PBEsol run on ZnO (P6₃mc, no. 186) finished: calculated band gap = 0.6 eV; vs measured: ZnO (hexagonal): band gap 3.44 eV (direct, at low temperature)
r2SCAN run on Pb3ZnSTe2Se (Pm), -2.4% uniaxial strain along [001] finished: calculated band gap = 1.0 eV
HSE06 run on K₂HgSiS₃Se (Cm, no. 8) finished: E_form = -0.9 eV atom⁻¹
SOGGA run on Ir₆Cu₃MgZn₂ (Cmm2, no. 35) finished: V/N = 13 Å³ per atom
r2SCAN run on Hf₄Te₃Se (C2, no. 5) finished: average distance d_avg from Se to the 6 nearest atoms = 2.809 angstrom, average distance d_avg from Te to the 6 nearest atoms = 2.866 angstrom
r2SCAN run on KNaCu₂Se₂ (P3̄m1, no. 164) finished: lowest Γ-point phonon frequency excluding acoustic modes (imaginary reported as negative) = 51.39 cm^-1
HSE06 run on BaSnS₃ (R3̄c, no. 167) finished: theoretical density = 4.657 g/cm3, mean distance to the closest neighbouring atom = 2.667 angstrom, cell parameter a = 7.236 angstrom, unit cell dimension c = 16.62 angstrom, mean bond length between the Sn site and its 6 nearest neighbours = 2.561 angstrom; vs measured: BaSnS3 (monoclinic): density 4.14 g/cm³ (experimental)
r2SCAN+D3(BJ) run on As₂SO (P1̄, no. 2) finished: calculated band gap = 0.0 eV
HSE06 run on AgAuAlAsS₄ (P1, no. 1) (remark: doubtful: it relaxed to a cell whose proportions differ from the given one's by over 8%) finished: calculated band gap = 2.7 eV
PBEsol run on Nb2NiAl3 (P63/mmc) finished: K0 = 168 GPa
PBEsol+DMFT run on Mn₂As (P4/nmm, no. 129), uniaxially strained by +1% along [100] finished: calculated band gap = 0.0 eV
PET-OMat-S (machine-learned potential) run on LaYPtPd (F4̄3m, no. 216) finished: K0 = 87 GPa
HSE06 run on Pd₁₀ZnHg (C2/m, no. 12) finished: mean density of states in a window of roughly ±0.4 eV centred on EF = 0.812 states/eV per atom
r2SCAN run on Rb3WO3F3 (R3) finished: E_form = -2.7 eV atom⁻¹
HSE06 run on Ti2NbGe3 (P-6m2) finished: calculated band gap = 0.0 eV
r2SCAN+D4 run on CaMg₂S₃ (Immm, no. 71) finished: direction-averaged hole mass mh (harmonic mean) = 0.572 m_e
HSE06 run on Ag₃PS₄ (Pmn2₁, no. 31), +1% isotropic strain within the (001) plane finished: calculated band gap = 2.2 eV; vs measured: unstrained Ag3PS4 (Pmn21): optical gap 2.43 eV (at room temperature, by diffuse reflectance)
r2SCAN run on Mn₂Hg₂SeTe₃ (P3m1, no. 156) (remark: not the ground state) finished: theoretical density = 6.241 g/cm3, mean distance to the closest neighbouring atom = 2.725 angstrom, cell parameter a = 4.510 angstrom, unit cell dimension c = 14.69 angstrom, mean bond length between the Mn site and its 4 nearest neighbours = 2.751 angstrom
r2SCAN run on Gd3ScO (Pm-3m) (remark: not the ground state) finished: mean density of states in a window of roughly ±0.2 eV centred on EF = 0.824 states/eV per atom, near-EF spin polarization = 14.64 %, largest atomic spin magnetic moment = 7.254 μB
PET-OMat-S (machine-learned potential) run on HfAu₄Al₃ (P4/mmm, no. 123) finished: E_form = -0.4 eV atom⁻¹
HSE06 run on SrIrCuZn (R3m, no. 160) finished: V/N = 21 Å³ per atom
r2SCAN run on In3PAs2 (P63mc) finished: theoretical density = 5.277 g/cm3, mean distance to the closest neighbouring atom = 2.601 angstrom, cell parameter a = 4.262 angstrom, unit cell dimension c = 21.02 angstrom, mean bond length between the In site and its 4 nearest neighbours = 2.616 angstrom
HSE06 run on BaB₂SiO₆ (R3̄, no. 148) finished: calculated min. direct gap = 6.707 eV
HSE06 run on Cs₂KIrH₆ (Fm3̄m, no. 225) finished: K0 = 23 GPa
AM05 run on B5N2P2As (I-4m2), at 7.5 GPa (remark: doubtful: the gap is so narrow that the bands may be crossed or inverted) finished: calculated band gap = 0.1 eV
HSE06 run on fluorite-type PbF₂ finished: calculated min. direct gap = 5.877 eV; vs measured: band gap 5.0 eV (cubic)
HSE06 run on CsRb₃Tl₂In₂Te₄ (Pm, no. 6) finished: calculated min. direct gap = 1.706 eV
PBEsol run on cubic CsK₂Sb, -1% isotropic strain within the (001) plane finished: V/N = 38 Å³ per atom
PBEsol run on In7P5Sb2 (R3m) finished: VRH shear modulus G = 25.76 GPa, Young's modulus E in the Hill approximation = 67.18 GPa, elastic constant C11 = 95.30 GPa, elastic constant C12 = 41.07 GPa, elastic constant C13 = 33.35 GPa, elastic constant C33 = 108.0 GPa
r2SCAN+rVV10 run on YCo2SiAs (Fmm2) finished: V/N = 15 Å³ per atom
r2SCAN run on TiCoSi (P6̄2m, no. 189) (remark: doubtful) finished: bulk resistivity at room temperature = 96 uOhm cm
MS0 run on NaRhF₆ (R3̄, no. 148) finished: net magnetization = 0.2 μ_B/atom